Bi2Te3 in R-3m by DFT-LDA => C44 39.47 GPa, Poisson's ratio (Voigt–Reuss–Hill average) 0.256 [measured: C44 25 GPa (Brillouin scattering near the c axis)]